{"compound": "anti-La2O3-type Mg₃N₂", "method": "DFT-r2SCAN", "V/N [Å^3/atom]": 11}
{"compound": "Cd₅HgS₃Te₃", "space_group": "Cm, no. 8", "system": "+1.6% biaxial strain in the (001) plane", "method": "PET-MAD-S 1.6 (machine-learned potential)", "V/N [Å^3/atom]": 30}
{"compound": "brannerite-type ZnV₂O₆", "method": "PET-MAD-S 1.6 (machine-learned potential)", "V/N [Å^3/atom]": 11, "experiment": "ZnV2O6 (C2): volume 11.07 Å³/atom (diffraction)"}
{"compound": "Hf₆AlGa₂N₃ (hafnium aluminum gallium nitride)", "space_group": "C2/m, no. 12", "method": "DFT-PBEsol", "elastic Debye temperature θD [K]": 377.0}
{"compound": "intermetallic Cr₂Fe₅Pd₃", "space_group": "P2/m, no. 10", "system": "+3.38% shear strain between [001] and [010]", "method": "DFT-PBEsol", "remark": "doubtful", "net magnetic moment μ [μ_B/atom]": 0.9}
{"compound": "Lu₅Sb₃S", "space_group": "P6₃/mcm, no. 193", "method": "DFT-r2SCAN", "N(E) within ~0.4 eV of EF [states/eV per atom]": 0.542}
{"compound": "intermetallic HfFePd₆", "space_group": "P4/mmm, no. 123", "method": "DFT-HSE06", "N(E) within ~0.2 eV of EF [states/eV per atom]": 0.190, "spin polarization ratio near the Fermi energy [%]": 5.15, "largest on-site spin moment [Bohr magnetons]": 3.912}
{"compound": "Cu₄TeSeS₆", "space_group": "P1, no. 1", "method": "DFT-r2SCAN", "computed band gap [eV]": 0.8}
{"compound": "1T-TiTe₂", "system": "-3% biaxial strain in the (11-20) plane, other dimensions held", "method": "DFT (LDA)", "N(E) within ~0.2 eV of EF [states/eV per atom]": 0.496, "avg. Fermi velocity vF [10⁵ m/s]": 4.306}
{"compound": "intermetallic Ru₃Ir₂NiAl₂", "space_group": "P4/mmm, no. 123", "method": "vdW-DF3-opt1", "N(E) within ~0.2 eV of EF [states/eV per atom]": 0.706}
{"compound": "TaW₃S₅Te₃", "space_group": "P3m1, no. 156", "system": "-2.25% biaxial strain in the (0001) plane", "method": "DFT-r2SCAN", "computed band gap [eV]": 0.0}
{"compound": "intermetallic Mo₁₁Cr", "space_group": "Cmmm, no. 65", "method": "DFT-PBEsol", "N(E) within ~0.4 eV of EF [states/eV per atom]": 0.682}
{"compound": "MgCuAs", "space_group": "I41md", "method": "DFT-r2SCAN", "formation energy per atom [eV per atom]": -0.3}
{"compound": "GeBi₂Se₂Te₂", "space_group": "R-3m, no. 166", "system": "at 2 GPa", "method": "DFT-r2SCAN", "N(E) within ~0.2 eV of EF [states/eV per atom]": 0.415}
{"compound": "S", "space_group": "Pm-3m", "method": "vdW-DF3-opt1", "remark": "doubtful", "avg. Fermi velocity vF [10⁵ m/s]": 14.98}
{"compound": "B₂PN", "space_group": "I-42d, no. 122", "method": "DFT-r2SCAN", "polycrystalline shear wave velocity [km s⁻¹]": 8.573, "elastic Debye temperature θD [K]": 1366}
{"compound": "intermetallic AuPbBi", "space_group": "P3m1, no. 156", "system": "+1% biaxial strain in the (0001) plane", "method": "MS0", "V/N [Å^3/atom]": 28}
{"compound": "NaSc₂SbO₆", "space_group": "R3, no. 146", "method": "DFT (LDA)", "V/N [Å^3/atom]": 12}
{"compound": "VNiCl₄I₂", "space_group": "C2/m, no. 12", "method": "r2SCAN+rVV10", "V/N [Å^3/atom]": 27}
{"compound": "Mg₂Cd₃ZnO₆ (magnesium cadmium zinc oxide)", "space_group": "P2/m, no. 10", "system": "-1.5% uniaxial strain along [010], other dimensions held", "method": "DFT-r2SCAN", "conduction-band effective mass [m_0]": 0.22}
{"compound": "intermetallic BeTiIrGa", "space_group": "F-43m, no. 216", "method": "SCAN", "formation energy per atom [eV per atom]": -0.7}
{"compound": "Hf2Zr2Al3", "space_group": "P6/mmm", "method": "DFT-r2SCAN", "N(E) within ~0.2 eV of EF [states/eV per atom]": 0.466}
{"compound": "YSc₂Al₂N₅ (yttrium scandium aluminum nitride)", "space_group": "C2/m, no. 12", "system": "-0.5% biaxial strain in the (001) plane", "method": "DFT-PBEsol", "remark": "doubtful", "conduction-band effective mass [m_0]": 0.35}
{"compound": "Rb₄HgP₂ (rubidium mercury phosphide)", "space_group": "R-3m, no. 166", "system": "on the lattice of K4HgP2", "method": "DFT-r2SCAN", "mean nearest-neighbour distance [Å]": 2.920, "average Rb-site bond length (first coordination sphere) [Å]": 3.644}
{"compound": "CH₃SiNO", "space_group": "Pnma, no. 62", "method": "DD-r2SCANH", "computed direct band gap [eV]": 9.438}
{"compound": "C₆H₈Al₂O₄", "space_group": "P-1, no. 2", "system": "-1% uniaxial strain along [001]", "method": "B1WC", "computed band gap [eV]": 3.9}
{"compound": "Cs₂RuF₆ (cesium ruthenium fluoride)", "space_group": "Fm-3m, no. 225", "method": "AM05", "largest on-site spin moment [Bohr magnetons]": 1.528}
{"compound": "TiSn₂S₄Se₂", "space_group": "C2/m, no. 12", "method": "PET-OMAD-S (machine-learned potential)", "remark": "doubtful: it includes the strain energy of another functional's geometry", "formation energy per atom [eV per atom]": -0.6}
{"compound": "MgZnAl₄Se₈ (magnesium zinc aluminum selenide)", "space_group": "R3m, no. 160", "method": "DFT-PBEsol", "remark": "doubtful", "directional harmonic mean hole mass ⟨1/mh*⟩⁻¹ [m_0]": 0.719}
{"compound": "Bi₃O₄Br", "space_group": "P4/mmm, no. 123", "method": "vdW-DF3-opt2", "elastic Debye temperature θD [K]": 249.6}
{"compound": "SrScPt2Ga2", "space_group": "P-3m1", "method": "DFT-PBEsol", "V/N [Å^3/atom]": 20}
{"compound": "zinc-blende SiGe", "method": "GFN1-xTB (tight binding)", "energy relative to the ordered P4322 structure [meV/atom]": 19.02}